Simulation summary

magnesium germanium nitride [P3m1] by TPSS → formation energy -0.44 eV/atom
YScIn₂O₆ [P3̄m1] by MACE-MPA-0 (machine-learned potential) → formation energy -2.62 eV/atom
K₅RbS₆ [Amm2] by r²SCAN (remark: doubtful: it includes the strain energy of another functional's geometry) → formation energy -1.13 eV/atom
HfZn₃ [I4/mmm] by MACE-MPA-0 (machine-learned potential) → formation energy -0.14 eV/atom
Cs₂HfCl₃I₃ [R3m] by SevenNet-l3i5 (machine-learned potential) → formation energy -1.73 eV/atom
HfZrVN₃ [P3̄m1] by GGA-PBEsol (remark: doubtful: it includes the strain energy of another functional's geometry) → formation energy -1.72 eV/atom
zirconium carbide [R3̄m] by GGA-PBEsol → formation energy 0.22 eV/atom; vs lab value: ZrC (Fm-3m): formation enthalpy = -48.5 kcal/mol (298 K)
V₂NbC₃ [P3̄m1] by r2SCAN+D3(BJ) → formation energy -0.59 eV/atom
SiGe [P63/mmc] by GGA-PBE → formation energy 0.35 eV/atom
YGa₂ [P6/mmm] by GGA-PBEsol → formation energy -0.72 eV/atom; vs lab value: formation enthalpy = -204.3 kJ/mol (powder, high-temperature direct synthesis calorimetry)
BiRuAl₂O₆ [R3] by LAK (remark: doubtful: it includes the strain energy of another functional's geometry) → formation energy -2.13 eV/atom
VNbO₄ [P2₁/c] by GGA-PBEsol → formation energy -2.56 eV/atom